According to DFT (PBEsol), AuBa2Si (R3m) has a volume of 37 Å³ per atom.
According to MACE-MPA-0 (machine-learned potential), Al2Ge2O7 (P21/c) has a volume of 12 Å³ per atom. Experimentally, Al2Ge2O7 (C2/c) has a volume of 11.39 Å³/atom (diffraction).
At the DFT (PBEsol) level, AlAu2Cu2Ga3Ta16 (I422) shows a volume of 17 Å³ per atom.
According to MACE-MPA-0 (machine-learned potential), AuTa8 (I4/mmm) has a volume of 18 Å³ per atom.